Calculated properties

Formula & Space group & Method & Remark & Result & experiment \\
\hline
GeSiO₃ & Pm-3m, cubic & DFT (PBE) & - & ρ 5.249 g/cc; mean nearest-neighbour distance 1.955 Å; a-axis lattice constant 3.610 Å; mean distance between the germanium site and the 12 closest atoms 2.553 Å & - \\
Sb₂TiFeO₆ & Pmm2, orthorhombic & DFT (PBEsol) & not the ground state & ρ 5.659 g/cc; mean nearest-neighbour distance 1.923 Å; a-axis lattice constant 3.612 Å; cell parameter along the b axis 7.460 Å; c lattice constant 4.827 Å; mean distance between the titanium site and the 5 closest atoms 1.911 Å & - \\
Cu₂ClBr & R-3m, rhombohedral & DFT (LDA) & - & ρ 6.211 g/cc; mean nearest-neighbour distance 2.507 Å; a-axis lattice constant 3.595 Å; c lattice constant 17.37 Å; mean distance between the copper site and the 6 closest atoms 2.532 Å & - \\
simple cubic Bi & Pm-3m & DFT (r2SCAN) & - & ρ 10.10 g/cc; mean nearest-neighbour distance 3.251 Å; a-axis lattice constant 3.251 Å; mean distance between the bismuth site and the 6 closest atoms 3.251 Å & Bi (R-3m): density = 9747 kg/m³ (293 K) \\
NiO (nickelous oxide) & P4₂/mnm, tetragonal & DFT (PBEsol) & - & ρ 5.735 g/cc; mean nearest-neighbour distance 1.874 Å; a-axis lattice constant 5.534 Å; c lattice constant 2.825 Å; mean distance between the nickel site and the 4 closest atoms 1.895 Å & NiO (halite, Fm-3m): density = 6.85 g/cm³ (calculated from molar volume) \\
InSb (indium monoantimonide) & P4/nmm, tetragonal & PBE+D3(BJ) & - & ρ 7.121 g/cc; mean nearest-neighbour distance 3.025 Å; a-axis lattice constant 4.839 Å; c lattice constant 4.712 Å; mean distance between the antimony site and the 4 closest atoms 3.025 Å & InSb (zincblende, F-43m): density = 5.8 g/cm³ (300 K) \\
beta-TiPt & - & DFT (PBE) & - & ρ 12.59 g/cc; mean nearest-neighbour distance 2.751 Å; a-axis lattice constant 3.176 Å; mean distance between the platinum site and the 8 closest atoms 2.751 Å & a = 3.192 Å (B2) \\
rock-salt lutetium monotelluride & Fm-3m, cubic & DFT (PBEsol) & - & ρ 9.547 g/cc; mean nearest-neighbour distance 2.974 Å; a-axis lattice constant 5.949 Å; mean distance between the lutetium site and the 6 closest atoms 2.974 Å & a = 5.961 Å (diffraction) \\
ScGa₂AlO₆ & Cm, monoclinic & DFT (PBEsol) & - & ρ 4.672 g/cc; mean nearest-neighbour distance 1.849 Å; a-axis lattice constant 12.47 Å; cell parameter along the b axis 3.080 Å; c lattice constant 5.840 Å; β (conventional cell) 103.0 deg & - \\
Cd₄Pb₂S₅Te & P3m1, trigonal & DFT (PBE) & - & ρ 5.250 g/cc; mean nearest-neighbour distance 2.665 Å; a-axis lattice constant 4.265 Å; c lattice constant 23.13 Å; mean distance between the lead site and the 4 closest atoms 2.965 Å & - \\
Hg2Sn2STe3 & Pmmm & DFT (PBEsol) & - & ρ 8.056 g/cc; mean nearest-neighbour distance 2.918 Å; a-axis lattice constant 4.194 Å; cell parameter along the b axis 6.140 Å; c lattice constant 8.433 Å; mean distance between the mercury site and the 6 closest atoms 3.006 Å & - \\
TiLi₂Al & Fm-3m, cubic & DFT (PBEsol) & - & ρ 2.550 g/cc; mean nearest-neighbour distance 2.658 Å; a-axis lattice constant 6.137 Å; mean distance between the lithium site and the 8 closest atoms 2.658 Å & - \\